Computed values

Formula & Symmetry & System & Functional & Remark & Result & measured \\
\hline
Mg$_{4}$GeS$_{6}$ & Cc & - & HSE06 & - & theoretical energy gap 3.20 eV & - \\
Ti$_{3}$Si$_{2}$ & P4/mbm & - & r2SCAN & - & density 4.38 g/cc; energy above the convex hull of competing phases 13 meV atom⁻¹; E$_{coh}$ 5.47 eV/atom; total DOS at the Fermi energy 0.75 per eV per atom & - \\
Ag$_{2}$Cr$_{3}$TaS$_{8}$ & R$\bar{3}$m & - & r2SCAN & - & compression modulus 86 GPa & - \\
tantalum dioxide & P2$_{1}$/c & - & r2SCAN & - & compression modulus 254 GPa & - \\
Ag$_{6}$GeO$_{4}$(SO$_{4}$) & I4$_{1}$/amd & - & r2SCAN & - & density 6.55 g/cc; energy above the convex hull of competing phases -15 meV atom⁻¹; E$_{coh}$ 3.78 eV/atom; total DOS at the Fermi energy 0.02 per eV per atom & - \\
Na$_{7}$Ti$_{16}$O$_{32}$ & Pm & - & r2SCAN & - & density 4.11 g/cc; energy above the convex hull of competing phases 5 meV atom⁻¹; E$_{coh}$ 6.21 eV/atom; total DOS at the Fermi energy 0.14 per eV per atom & - \\
ZrCu$_{2}$Si$_{2}$ & I4/mmm & - & r2SCAN & - & compression modulus 155 GPa & - \\
Ca$_{2}$NbO$_{4}$ & Pbam & (011) facet & r2SCAN & - & surface energy σ 0.96 J m-2 & - \\
Mn2Ru3Al6 & I4/mmm & - & r2SCAN & - & density 6.37 g/cc; E$_{coh}$ 4.78 eV/atom; total DOS at the Fermi energy 0.534 per eV per atom & - \\
NiAsO4 & I41md & - & r2SCAN & - & G-modulus 98 GPa; Young's modulus 252 GPa & - \\
Ga$_{2}$Si$_{2}$O$_{7}$ & P2$_{1}$/c & - & r2SCAN & - & density 4.24 g/cc; energy above the convex hull of competing phases 32 meV atom⁻¹; E$_{coh}$ 5.74 eV/atom & - \\
Ba4HfO6 & R-3c & - & an estimate of Ce³⁺'s light (PBEsol ΔSCF and a learned potential's force constants) & - & estimated Stokes shift for trivalent cerium 0.32 eV; est. emission FWHM per band (Ce³⁺ doublet, 300 K) 232 meV & - \\
Ba$_{2}$Cr$_{3}$As$_{2}$O$_{2}$ & I4/mmm & - & r2SCAN+rVV10 & - & cell volume per atom 18.9 A^3/atom & - \\
Ba$_{2}$CuZr$_{3}$F$_{20}$ & P1 & - & r2SCAN & - & density 4.26 g/cc; energy above the convex hull of competing phases 39 meV atom⁻¹; E$_{coh}$ 5.20 eV/atom & - \\
Sr$_{2}$ZnP$_{2}$ & Cmc2$_{1}$ & (001) facet & r2SCAN+rVV10 & may be polar & surface energy σ 0.96 J m-2 & - \\
Sr$_{14}$Nb$_{6}$O$_{29}$ & P1 & - & HSE06 & - & cell volume per atom 15.6 A^3/atom & - \\
chalcopyrite AuInTe$_{2}$ & - & (101) facet & r2SCAN+rVV10 & perhaps lowered by a distortion & surface energy σ 0.31 J m-2 & - \\
SrRu2O6 & P-31m & - & HSE06 & - & theoretical smallest valence-to-conduction band separation at the same k-point 2.48 eV & band gap 0.4 eV (single crystal, 10 K, Ru L3 RIXS) \\
MoS$_{7}$F$_{48}$ & Im$\bar{3}$m & - & rev-vdW-DF2 & - & E$_{f}$ -1.88 eV/atom & - \\
silver lead pyrophosphate & P$\bar{1}$ & - & r2SCAN & - & G-modulus 11 GPa; Young's modulus 31 GPa & - \\
Tl2SiS3 & P-1 & - & r2SCAN+rVV10 & - & G-modulus 9 GPa; Young's modulus 25 GPa & - \\
Mo$_{2}$In & P$\bar{3}$m1 & (01$\bar{1}$1) facet & r2SCAN & on (01−11), next to Mo & dissociative chemisorption energy of N$_{2}$ with fragments on neighbouring sites at the r²SCAN level -2.16 eV & - \\
cubic calcium metasilicate perovskite & - & neutral silicon vacancy (VSi) & r2SCAN & - & M$_{tot}$(with vacancy) − M$_{tot}$(pristine) 2.38 μB & - \\
Mn$_{2}$VGe & Fm$\bar{3}$m & (210) facet & r2SCAN+rVV10 & - & surface energy σ 1.83 J m-2 & - \\
BiGaO3 & Pcca & (001) surface, against: water & r2SCAN+rVV10 & - & ionization energy (IE) calculated with a semilocal XC functional 6.60 eV; EA (semi-local DFT) 4.26 eV & - \\
Pd$_{48}$GeP$_{15}$ & Cm & - & r2SCAN & - & net spin moment 0.00 μB/atom & - \\
Gd8Ga7BO24 & P-1 & (100) surface & r2SCAN & - & surface energy σ 0.94 J m-2 & - \\
ReAl$_{6}$ & Cmcm & - & r2SCAN & - & E$_{form}$ of the lowest-energy stoichiometric antisite pair 1.88 eV & - \\
BaCu$_{3}$Sb$_{2}$ & C2/m & - & r2SCAN+rVV10 & - & density 7.23 g/cc; energy above the convex hull of competing phases 48 meV atom⁻¹; E$_{coh}$ 3.78 eV/atom; total DOS at the Fermi energy 0.23 per eV per atom & - \\
GeSiS$_{3}$ & P2$_{1}$/c & - & r2SCAN+rVV10 & - & cell volume per atom 23.1 A^3/atom & - \\
lead terbium telluride PbTb2Te4 & P2/m & - & HSE06 & 4f levels left out & theoretical smallest valence-to-conduction band separation at the same k-point 1.66 eV; theoretical band gap with SOC 1.35 eV & PbTb2Te4 (phase not stated): band gap 0.49 eV \\
Y$_{12}$Si$_{5}$S$_{28}$ & P1 & - & an optimally tuned hybrid with spin-orbit coupling & - & theoretical energy gap 3.06 eV & Y6Si2.5S14 (alloy, hexagonal, P63): band gap 2.4 eV \\